| formula | space group | system | theory | remark | result | expt. |
|---|---|---|---|---|---|---|
| In2GaAs2Sb | P-3m1, no. 164 | neutral Sb vacancy, biaxial ε∥ = -0.8%, (0001) plane in the ordered lattice's basis, cell size 24 atoms | DFT-PBE | - | near-Fermi-level density of states (DOS, window half-width ≈ 0.4 eV) 0.441 states/eV per atom | - |
| manganese diboride | P6/mmm, no. 191 | - | revTPSS | - | near-Fermi-level density of states (DOS, window half-width ≈ 0.4 eV) 0.226 states/eV per atom; max. atomic spin moment ms 2.306 μB | ordered moment = 2.6 μB (for Mn, 77 K) |
| Ru3Sb | Pm-3m | neutral Sb-on-Ru antisite, 32-atom cell | DFT-r2SCAN | - | near-Fermi-level density of states (DOS, window half-width ≈ 0.4 eV) 1.315 states/eV per atom | - |
| ordered W0.25Mo0.75C | Pmm2, no. 25 | neutral Mo vacancy (site 1 of 2), supercell of 32 atoms | LAK | - | near-Fermi-level density of states (DOS, window half-width ≈ 0.4 eV) 0.274 states/eV per atom | - |
| ordered Sn0.25Ge0.75 | P3m1, no. 156 | - | revTPSS | - | near-Fermi-level density of states (DOS, window half-width ≈ 0.4 eV) 0.126 states/eV per atom | - |
| MgHf2N3I | P4/mmm, no. 123 | - | DFT-r2SCAN | - | near-Fermi-level density of states (DOS, window half-width ≈ 0.4 eV) 0.193 states/eV per atom | - |
| ordered Zr0.5Ti0.5Si | Pmn21, no. 31 | neutral interstitial Zr, supercell of 32 atoms | DFT-PBE | - | near-Fermi-level density of states (DOS, window half-width ≈ 0.4 eV) 0.429 states/eV per atom | - |
| Mo4IrPt3 | Pmm2, no. 25 | Ta substitutional on Mo (site 4 of 4), Ta doping level: 12.5% | DFT-PBE | doubtful: the average over energy may be far from the value at the Fermi level itself, and can even change the other way | near-Fermi-level density of states (DOS, window half-width ≈ 0.4 eV) 0.606 states/eV per atom | - |
| GeFe2O4 | I41/amd, no. 141 | - | DFT (LDA) | - | near-Fermi-level density of states (DOS, window half-width ≈ 0.4 eV) 0.466 states/eV per atom; spin polarization P close to the Fermi level -89.78 %; max. atomic spin moment ms 3.514 μB | GeFe2O4 (Fd-3m): ordered moment = 3 μB (for Fe, give or take 0.1, in a non-coplanar order with six propagation vectors, by neutron diffraction, on a single crystal) |
| ordered TiGe0.25Si1.75 | C2, no. 5 | Ga substitutional on Si (site 1 of 5), Ga doping level: 4.76% | DFT-PBE | - | near-Fermi-level density of states (DOS, window half-width ≈ 0.4 eV) 0.392 states/eV per atom | - |
| CoNiSi4 | P4/mmm, no. 123 | (001) biaxial strain, ε∥ = -2% | PW91 | - | near-Fermi-level density of states (DOS, window half-width ≈ 0.4 eV) 0.185 states/eV per atom | - |
| Ta2NbC3 | C2/m | W substituting for Nb, 1 in 5 | DFT-PBE | - | near-Fermi-level density of states (DOS, window half-width ≈ 0.4 eV) 0.346 states/eV per atom | - |
| WAu | Pm-3m, no. 221 | - | AM05 | - | near-Fermi-level density of states (DOS, window half-width ≈ 0.4 eV) 1.134 states/eV per atom; mixing enthalpy (reference states: Au and W, both in space group Im-3m) 800.5 meV atom⁻¹ | - |
| ordered Sn0.25Si0.25Ge0.5 | P3m1, no. 156 | neutral Li interstitial, supercell of 36 atoms | DFT-PBEsol | - | near-Fermi-level density of states (DOS, window half-width ≈ 0.4 eV) 0.140 states/eV per atom | - |
| alpha-stannous oxide | P4/nmm, no. 129 | Li substitutional on Sn, sublattice concentration 1/16 | PBE+D3(BJ) | - | near-Fermi-level density of states (DOS, window half-width ≈ 0.4 eV) 0.093 states/eV per atom | - |
| Si5C | C2/m | neutral Si vacancy (site 4 of 5), 24-atom cell | DFT-PBE | - | near-Fermi-level density of states (DOS, window half-width ≈ 0.4 eV) 0.197 states/eV per atom | - |
| Ti3SeS2 | P-6m2, no. 187 | Hf substitutional on Ti (next to 3 S and 3 Se), sublattice concentration 1/12 | revPBE | - | near-Fermi-level density of states (DOS, window half-width ≈ 0.4 eV) 0.353 states/eV per atom | - |
| MoVS4 | P-6m2, no. 187 | As substitutional on S (next to 3 Mo), As doping level: 6.25% | PBE+D3(BJ) | - | near-Fermi-level density of states (DOS, window half-width ≈ 0.4 eV) 0.440 states/eV per atom; spin polarization P close to the Fermi level -19.23 %; total spin magnetic moment of the cell 2.877 μB; max. atomic spin moment ms 0.707 μB | - |
| Sr3NbO4 | Pm-3m, no. 221 | - | DFT-r2SCAN | - | near-Fermi-level density of states (DOS, window half-width ≈ 0.4 eV) 0.512 states/eV per atom | - |
| NbVW2S7Se | Pm, no. 6 | - | DFT-r2SCAN | doubtful | near-Fermi-level density of states (DOS, window half-width ≈ 0.4 eV) 0.437 states/eV per atom | - |
| PtPd5GeSi2 | P1, no. 1 | - | r2SCAN+rVV10 | - | near-Fermi-level density of states (DOS, window half-width ≈ 0.4 eV) 0.218 states/eV per atom | - |
| NbWS2Se2 | P-6m2 | - | r2SCAN+rVV10 | doubtful | near-Fermi-level density of states (DOS, window half-width ≈ 0.4 eV) 0.401 states/eV per atom | - |
| BaReO3 | Pm-3m, no. 221 | - | DFT-PBE | doubtful | near-Fermi-level density of states (DOS, window half-width ≈ 0.4 eV) 0.569 states/eV per atom | - |
| Ti3WCN | Imm2, no. 44 | - | DFT (LDA) | - | near-Fermi-level density of states (DOS, window half-width ≈ 0.4 eV) 0.514 states/eV per atom | - |
| covellite CuS | P63/mmc | - | DFT-PBE | - | near-Fermi-level density of states (DOS, window half-width ≈ 0.4 eV) 0.327 states/eV per atom | - |
| AgAl5 | C2/m | Cd substituting for Ag, 1 in 6 | DFT-r2SCAN | - | near-Fermi-level density of states (DOS, window half-width ≈ 0.4 eV) 0.348 states/eV per atom | - |
| TiVO4 | Cmmm, no. 65 | - | DFT-PBE | - | near-Fermi-level density of states (DOS, window half-width ≈ 0.4 eV) 0.433 states/eV per atom; spin polarization P close to the Fermi level 92.90 %; max. atomic spin moment ms 0.953 μB | - |
| Hf2SSe2Te | P3m1, no. 156 | at a (0001) biaxial strain of +1.2%, indices referred to the ordered structure's axes | DFT-PBEsol | - | near-Fermi-level density of states (DOS, window half-width ≈ 0.4 eV) 0.171 states/eV per atom | - |
| TiGeSi | F222, no. 22 | - | DFT-r2SCAN | - | near-Fermi-level density of states (DOS, window half-width ≈ 0.4 eV) 0.343 states/eV per atom | - |
| TiNiSi4 | R-3m, no. 166 | neutral Si vacancy (7-fold site), supercell of 24 atoms | DFT-PBEsol | - | near-Fermi-level density of states (DOS, window half-width ≈ 0.4 eV) 0.435 states/eV per atom | - |
| L21-Ni2TiAl | - | neutral Ti vacancy, supercell of 32 atoms | DFT-PBE | - | near-Fermi-level density of states (DOS, window half-width ≈ 0.4 eV) 0.771 states/eV per atom | - |
| Ir2PtNiSi4 | Pm, no. 6 | - | DFT-PBEsol | - | near-Fermi-level density of states (DOS, window half-width ≈ 0.4 eV) 0.241 states/eV per atom | - |